Simulation summary

Crystal  Symmetry  Case  Method  Calculated Eg [eV]  experimental value
scandium indium nitride Sc4In3N7  C2/m  -  DFT-HSE06  2.57  -
w-BN  P6_3mc  -  GW (G₀W₀@PBE)  6.75  BN (phase not stated): band gap 5.8 eV (298 K)
cesium sulfide Cs2S3  Cmc2_1  -  PBE+D3(BJ)  1.41  -
lead silicide Pb3Si5  Amm2  in the Sn3Si5 lattice  PW91  0.00  -
RhP4  Immm  on the lattice of CoP4  DFT (LDA)  0.00  -
Zr2FeB2  P4/mbm  +2.4% shear strain between [001] and [100]  DFT-PBE  0.00  -
Al3PAs2  Imm2  uniaxial strain ε = -1.5% along [010]  HSE06@PBE  2.00  -
GeSi2N4  P2_1/m  (001)-plane biaxial strain: -3.6%  PBEsol0  5.91  -
PbCaHfSnO6  F-43m  -  HSE06@PBE  4.94  -
ordered Sn0.5Ge0.5Se0.5Te0.5  -  two-dimensional crystal, in-plane uniaxial ε = -1.6%, ⊥ shortest lattice translation  DFT-PBE  0.71  -
wurtzite MgO  -  (11-20)-plane biaxial strain: +1.5%  DFT-HSE06  5.06  unstrained MgO (Fm-3m): band gap 7.77 eV (reflectance)
SiSn  P63mc  -  DFT-HSE06  0.69  -
Cd3O2Se  P-3m1  -  HSEsol  0.00  -
sodium copper chloride NaCuCl2  P3m1  -  PBEsol0  3.45  -
titanium tantalum oxide TiTaO4  Cmmm  -  revPBE  0.00  -
rubidium bismuth fluoride RbBiF6  R-3  -  GW (G₀W₀@PBE)  6.76  -